Mn3GaN (Pm-3m): calculated and measured properties

Volume: calculated: SevenNet-l3i5 (machine-learned potential) 10.78 Å³/atom; DFT-LDA 10.08 Å³/atom; PET-OMat-S (machine-learned potential) 10.78 Å³/atom; DFT (PBEsol) 10.34 Å³/atom; SevenNet-0 (machine-learned potential) 10.8 Å³/atom; MACE-MPA-0 (machine-learned potential) 11 Å³/atom; AM05 10.39 Å³/atom; DFT (PBE) 10.74 Å³/atom; r2SCAN+rVV10 12.24 Å³/atom; r2SCAN meta-GGA 12.68 Å³/atom; RPBE 10.97 Å³/atom; HSE06 hybrid DFT 14.52 Å³/atom | expt.: 11.85 Å³/atom (diffraction)
Lattice constant a: calculated: DFT (PBE) 3.772 Å; r2SCAN meta-GGA 3.989 Å; DFT-LDA 3.689 Å; DFT (PBEsol) 3.725 Å | expt.: 3.898 Å (perovskite); 3.903 Å (perovskite type, powder, 293 K); 3.888 Å (295 K); 3.922 Å (cubic antiperovskite, powder, 198 K, high-energy X-ray PDF refinement)